formula & space group & system & method & volume [Å³ per atom] & experiment \\
\hline
ZnScAlO4 & Imma & - & MACE-MPA-0+D3(BJ) (machine-learned potential) & 10.8 & - \\
Ca₄AsBiO & I4mm & - & MACE-MPA-0 (machine-learned potential) & 25.5 & - \\
Ta₂Nb₂CN₃ & I4/mmm & at 7.5 GPa & GGA-PBEsol & 10.4 & - \\
In₂Ga₂P₃Sb & Amm2 & - & GGA-PBEsol & 24.7 & - \\
ZnS & P6₃mc & -1.6% biaxial strain in the (0001) plane & r²SCAN & 19.1 & unstrained ZnS (16-layer polytype, P63mc): volume 19.78 Å³/atom (diffraction) \\
Ba₂ZrTiO₆ & Fm3̄m & - & TPSS & 13.8 & - \\
HfVN2 & P4/mmm & - & GGA-PBEsol & 10.1 & - \\
TiSn3S7Te & R3m & - & GGA-PBE & 24.8 & - \\
TlTe & I4/mcm & - & MACE-MPA-0 (machine-learned potential) & 34.8 & volume 32.37 Å³/atom (diffraction) \\
AuAg₂Cu₂In₇ & P2 & at 4 GPa & PET-OMAD-S (machine-learned potential) & 19.0 & - \\
Cu₇Al & R3̄m & -1.6% biaxial strain in the (11-20) plane & GFN1-xTB (tight binding) & 14.7 & - \\
TiMoN₂ & P3̄m1 & - & SevenNet-l3i5 (machine-learned potential) & 10.1 & - \\